{"formula": "CuPt-type AlInP2", "xc": "LDA", "theoretical band-gap energy [eV]": 1.25, "experiment": "In0.5Al0.5P (zincblende random alloy, F-43m): smallest direct gap 2.6 eV (film, low-temperature optical absorption)"}
{"formula": "MoGe(001) surface", "sg": "P213, cubic", "case": "7.4 Å thick layer", "xc": "GGA-PBE", "theoretical band-gap energy [eV]": 0.00}
{"formula": "HfSnPbCaO6", "sg": "Pmm2, orthorhombic", "xc": "GGA-PBE", "theoretical band-gap energy [eV]": 3.15}
{"formula": "CdO", "case": "(110)-oriented film, thickness of about 8 Å, with substitution of the outermost Cd by Hg", "xc": "HSE", "theoretical band-gap energy [eV]": 0.00}
{"formula": "HgCd2S2Se(11-20) surface", "sg": "P3m1, trigonal", "case": "4.3 Å thick layer", "xc": "WC", "theoretical band-gap energy [eV]": 1.68}
{"formula": "AlGa2F9", "sg": "P-3m1", "xc": "r²SCAN", "theoretical band-gap energy [eV]": 6.09}
{"formula": "zinc-blende ZnS", "xc": "HSE06@PBE", "theoretical band-gap energy [eV]": 3.15, "experiment": "band gap 3.68 eV (cubic, 298 K)"}
{"formula": "Ni3CoB2(110) surface", "sg": "Fmm2, orthorhombic", "case": "7.3 Å thick layer", "xc": "GGA-PBEsol", "theoretical band-gap energy [eV]": 0.00}
{"formula": "TaNbP2", "sg": "Pc", "xc": "GGA-PBE", "remark": "doubtful: so small a gap may close between the k-points", "theoretical band-gap energy [eV]": 0.01}
{"formula": "BiSbTe3", "sg": "R3m, rhombohedral", "case": "2D form, 3-layer slab", "xc": "PBE0@PBE", "theoretical band-gap energy [eV]": 0.96}
{"formula": "CrMnTe2", "sg": "P4/mmm", "xc": "LDA", "theoretical band-gap energy [eV]": 0.00}
{"formula": "TiC", "case": "(001)-oriented film, thickness of about 9 Å, with substitution of the outermost Ti by Zr", "xc": "GGA-PBE", "theoretical band-gap energy [eV]": 0.00}
{"formula": "C", "sg": "R-3m, rhombohedral", "case": "2D form, 2-layer slab", "xc": "optB88-vdW", "theoretical band-gap energy [eV]": 0.00, "experiment": "C (graphene): band gap 0.0 eV (monolayer, large-area graphene, zero-gap)"}
{"formula": "SnHfGeSi3N8", "sg": "Pm, monoclinic", "xc": "AM05", "theoretical band-gap energy [eV]": 1.90}
{"formula": "baddeleyite-type HfO2", "xc": "GGA-PBE", "theoretical band-gap energy [eV]": 4.03, "experiment": "band gap 5.8 eV (monoclinic)"}
{"formula": "NbTi2Hf2C4N", "sg": "Imm2, orthorhombic", "xc": "r²SCAN", "theoretical band-gap energy [eV]": 0.00}
{"formula": "Zn2SnMgO4", "sg": "P1, triclinic", "xc": "PBE+D3", "theoretical band-gap energy [eV]": 1.23}
{"formula": "SnZn2SiO6", "sg": "R3, rhombohedral", "xc": "GGA-PBEsol", "theoretical band-gap energy [eV]": 1.75}
{"formula": "BiScSb2Se2Te4", "sg": "Pm", "xc": "GGA-PBEsol", "theoretical band-gap energy [eV]": 0.71}
{"formula": "W4BO(100) surface", "sg": "I-4m2, tetragonal", "case": "6.5 Å thick layer", "xc": "GGA-PBE", "theoretical band-gap energy [eV]": 0.00}
{"formula": "Ni2FeMn(100) surface", "sg": "I-4m2, tetragonal", "case": "5.3 Å thick layer", "xc": "GGA-PBEsol", "theoretical band-gap energy [eV]": 0.00}
{"formula": "Ag2CO3", "sg": "P21/m, monoclinic", "xc": "HSE06@PBE", "theoretical band-gap energy [eV]": 1.82, "experiment": "band gap 2.5 eV (monoclinic)"}
{"formula": "Rb2Mg2Br3I3", "sg": "P-6m2", "xc": "PBE0@PBE", "theoretical band-gap energy [eV]": 5.09}
{"formula": "AlH3", "sg": "Pnnm, orthorhombic", "xc": "GGA-PBE", "theoretical band-gap energy [eV]": 3.15, "experiment": "AlH3 (R-3c): optical gap 3.72 eV (powder, UV-vis diffuse reflectance absorption edge)"}